DFT results

formula  symmetry  system  theory  atomic volume [Å^3/atom]  experimental value
8H-ZnS  P63mc  -  r²SCAN  19.6  volume 19.71 Å³/atom (8-layer polytype, diffraction)
hexagonal VPbS2  P63/mmc  biaxially strained by -3% in the (11-20) plane  r²SCAN  19.3  -